| Formula | Symmetry | System | Theory | Remark | Result | observed |
|---|---|---|---|---|---|---|
| ordered Ge0.5Sn0.5SiHfN4 | Pm | - | DFT-PBEsol | - | atomic volume 13.8 Å^3/atom | - |
| CdInGaSe4 | P222 | - | WC | - | ΔH_f -0.55 eV per atom | - |
| Th3Ge2 | P4/mbm | - | PET-OMat-S (machine-learned potential) | - | atomic volume 26.7 Å^3/atom | volume 26.51 Å³/atom (diffraction) |
| C15 ScIr2 | Fd-3m | - | DFT-PBEsol | - | density of states within about 0.4 eV of the Fermi energy 0.759 states/eV per atom | - |
| HfZr2N3 | Pmmn | Ti dopant on a Hf site (Ti_Hf), 1 out of 4 | PET-OMat-S (machine-learned potential) | - | ΔE_sub 0.31 eV | - |
| GeO2 | - | thin (001)-oriented layer, ≈9 Å thick, O → Se substitution at the outermost O sites | DFT-PBE | - | electron affinity (EA) 5.12 eV | - |
| (100) WGeSi surface | I4mm | 8.1-Å-thick slab | DFT (LDA) | doubtful: it includes the strain energy of another functional's geometry | specific surface energy 2.64 J/m2 | - |
| GaAl2InO6 | R3 | neutral Ga-on-In antisite, 40-atom cell | HSE06@PBE | - | calculated largest energy gap near the Fermi level 4.961 eV; calculated E_LUMO − E_HOMO 4.961 eV | - |
| (100) Hf4N3 surface | I4/mmm | 4.5-Å-thick slab | DFT-PBE | - | mean NN distance 2.231 Å; separation of the film's two opposite outermost atomic planes 2.519 Å; shortest nearest-neighbor distance 2.185 Å | - |
| (0001) Mo3Sn surface | P6_3/mmc | 4.7-Å-thick slab | DFT-PBE | - | workfunction 4.65 eV | - |
| SnGe5S3Se3 | - | two-dimensional (2D) nanosheet | hybrid DFT (HSE06) | doubtful: the k-points may have missed a band edge, or a crossing of bands | electron affinity (EA) 3.04 eV | - |
| CoCu2 | I4/mmm | - | DFT-PBEsol | - | frequency of the lowest Γ-point optical mode (negative values denote imaginary frequencies) 154.6 cm⁻¹ | - |
| (11-20) ordered Mg0.5Zn0.5O surface | P-6m2 | 5.3-Å-thick slab | GLLB-SC | - | calculated min. direct gap 4.273 eV | Mg0.5Zn0.5O (alloy, P63mc): band gap 4.5 eV (film) |
| Pb4SnSe2Te3 | Cm | neutral He interstitial, 30-atom cell | HSE06@PBE | - | calculated largest energy gap near the Fermi level 0.635 eV; calculated E_LUMO − E_HOMO 0.635 eV | - |
| (110) NiRhCuAl surface | Pmm2 | 8.6-Å-thick slab | DFT-PBEsol | - | workfunction 4.97 eV | - |
| Ge2STe | Cm | neutral Ge vacancy (site 1 of 2), 36-atom cell, from the pure elements | DFT (LDA) | - | E_f 0.76 eV | - |
| rock-salt PbTe | - | neutral Pb vacancy (V_Pb), Pb-rich limit, 32-atom supercell | DFT-PBEsol | - | E_f 2.21 eV | - |
| BaZn2Ga2 | P4/nmm | (100) surface, 6.8 Å film | DFT-PBE | - | density of states within about 0.2 eV of the Fermi energy 0.667 states/eV per atom | - |
| Li8SeS3O16 | P1 | - | r2SCAN+rVV10 | - | electron effective mass 1.46 m_0 | - |
| (110) NiCuAl2 surface | P4/mmm | 10.2-Å-thick slab | WC | - | density of states within about 0.2 eV of the Fermi energy 0.352 states/eV per atom | - |
| AlB2P2As | P3m1 | (11-20) surface, 5.2 Å film | PBE+D3(BJ) | - | calculated band gap E_g 0.00 eV | - |
| (110) zinc-blende InBi surface | - | 14.5-Å-thick slab | RPBE | doubtful: it includes the strain energy of another functional's geometry | specific surface energy 0.17 J/m2 | - |
| (11-20) In3NP2 surface | P3m1 | 7.9-Å-thick slab | r2SCAN+rVV10 | - | IP 5.42 eV | - |
| (010) ordered Sn0.5Ge0.5O2 surface | Cmmm | 6.6-Å-thick slab | PW91 | - | IP 7.59 eV | - |
| Co2Pt3Ni | C2/m | - | SevenNet-0 (machine-learned potential) | - | atomic volume 13.6 Å^3/atom | - |
| CoAu3Cu2Sn6 | P-3m1 | - | PET-OMat-S (machine-learned potential) | - | elastic tensor component C44 32.37 GPa | - |
| fcc Ni | - | - | DFT (LDA) | - | density of states within about 0.2 eV of the Fermi energy 1.591 states/eV per atom; average band velocity magnitude at E_F 2.986 10⁵ m/s; degree of spin polarisation around E_F -79.55 %; maximum atom-resolved spin moment 0.633 μ_B | ordered moment 0.6 μB (fcc, for Ni, 0 K, neutron diffraction) |
| rock-salt InN | Fm-3m | (001) surface, 9.3 Å film | DFT-PBEsol | - | density of states within about 0.2 eV of the Fermi energy 0.160 states/eV per atom | - |
| Pt3TeSSe4 | Cm | neutral Te-on-Pt antisite (next to 2 S and 4 Se), 27-atom cell | rev-vdW-DF2 | - | density of states within about 0.4 eV of the Fermi energy 0.316 states/eV per atom | - |
| C | Fd-3m | B at a substitutional site (B_C), 1 out of 32 | optB88-vdW | - | calculated largest energy gap near the Fermi level 4.123 eV; calculated E_LUMO − E_HOMO 0.000 eV | undoped C (diamond, Fd-3m): band gap 5.45 eV |
| InAl2P3 | P3m1 | neutral interstitial P (P_i), 24-site supercell | hybrid DFT (HSE06) | doubtful | total magnetic moment per cell 0.500 μ_B; maximum atom-resolved spin moment 0.107 μ_B | - |
| (11-20) Ga2CO surface | P3m1 | 5.0-Å-thick slab | PBE+D3 | doubtful | workfunction 4.95 eV | - |